Computed values

With r2SCAN, we obtain for orthorhombic Ca4MgTe5 in No. 71 a calculated bandgap of 2.04 eV.

With r2SCAN, we obtain for a (001)-oriented tetragonal RhAg8 surface in No. 139 (thickness t = 4.1 Å) a calculated bandgap of 0.00 eV.

Calculations on a (001)-oriented monoclinic NaAsS2 surface in No. 15 (thickness t = 5.5 Å) with rev-vdW-DF2 yield a calculated bandgap of 1.31 eV. In the lab, bulk NaAsS2 (P21/c) shows a band gap of 2.23 eV.

With N12, we obtain for tetragonal AgSn in No. 87 a calculated bandgap of 0.00 eV.

With r2SCAN, we obtain for orthorhombic Ga2AlN2As in No. 44 a calculated bandgap of 0.00 eV.

With HSE06+D3, we obtain for a sheet of Hf3Pt2Se10 in C2/m (2 layers) a calculated bandgap of 1.28 eV.

With HSEsol, we obtain for hexagonal Cu3Si in No. 194 a calculated bandgap of 0.00 eV.

Calculations on the (100) surface of WMo10 in C2/m (9.5 Å film) with PBEsol yield a calculated bandgap of 0.00 eV.

Calculations on a (110)-oriented tetragonal MnFe3Ni2 surface in No. 99 (thickness t = 6.0 Å) with PBEsol yield a calculated bandgap of 0.00 eV.

With HSE06, we obtain for a (110)-oriented cubic Mn2FeSn surface in No. 216 (thickness t = 8.4 Å) a calculated bandgap of 0.00 eV.

With r²SCAN+rVV10, we obtain for a (11-20)-oriented rhombohedral Ni3Si4 surface in No. 166 (thickness t = 9.0 Å) a calculated bandgap of 0.00 eV.

Calculations on tetragonal BaIn2Ga2 in No. 139 with r2SCAN yield a calculated bandgap of 0.00 eV.